| Compound | Space group | Case | measured | Theory | Remark | Result |
|---|---|---|---|---|---|---|
| PtPdGeSi | Pmc2₁ | on the lattice of PtNiGeSi | - | PBEsol | - | density of states within about 0.2 eV of the Fermi level 0.248 states/eV per atom |
| SrCaRu₂O₆ | Imm2 | - | - | r2SCAN | - | longest distance from Ru to its first shell of neighbours 2.002 Å |
| LaPbAlTiO₆ | P4₂/mmc | - | - | SCAN | doubtful: it includes the strain energy of another functional's geometry | energy of formation -3.13 eV per atom |
| tantalum dioxide | I4₁/amd | at 6 GPa | TaO2 (P42/mnm): band gap = 0.3 eV (film, spectroscopic ellipsometry) | WC | - | calculated band gap 0.00 eV |
| CdZnSe₂ | P3m1 | +1.5% uniaxial strain along [0001] | - | Stillinger-Weber (force field) | - | energy relative to the unstrained cell 1.412 meV/atom; uniaxial stress, positive in tension 1.225 GPa |
| HfV₂TaN₄ | P3m1 | - | - | PET-OMAD-S (machine-learned potential) | - | bulk modulus 294 GPa |
| BaSr₂Zr₃O₉ | P4/mmm | - | - | PBEsol | - | calculated band gap 3.19 eV |
| sodium lanthanum sulfide | R3̄m | - | - | MACE-MPA-0 (machine-learned potential) | - | volume 26.1 Å³ per atom |
| tungsten carbide | F4̄3m | - | WC (P-6m2): longitudinal speed of sound = 6900 m/s, transverse speed of sound = 4.4 km/s (ceramic, 98.5% dense, sound velocity measurement); WC (hexagonal, P-6m2): Poisson's ratio = 0.22, Debye temperature = 493 K (calorimetric, computed per mole of metal atoms only, low-temperature specific heat) | PBEsol | - | elastic constant C44 17.35 GPa; Poisson's ratio (Hill average) 0.455; longitudinal speed of sound in a polycrystal 4.951 km/s; transverse speed of sound in a polycrystal 1.418 km/s; elastic Debye temperature 206.4 K |
| Ti2CN | P-3m1 | - | - | MACE-MPA-0 (machine-learned potential) | - | volume 9.8 Å³ per atom |
| niobium phosphide | I4₁md | +1.5% uniaxial strain along [001] | unstrained NbP (I41md): band gap = 0 eV (a metal, no gap) | PBE | - | calculated band gap 0.00 eV |
| cubic barium titanate | - | -3.6% uniaxial strain along [110], other dimensions held | unstrained BaTiO3 (P4mm): electron mass = 6.5 m_e | TPSS | - | mean electron mass 0.57 electron masses |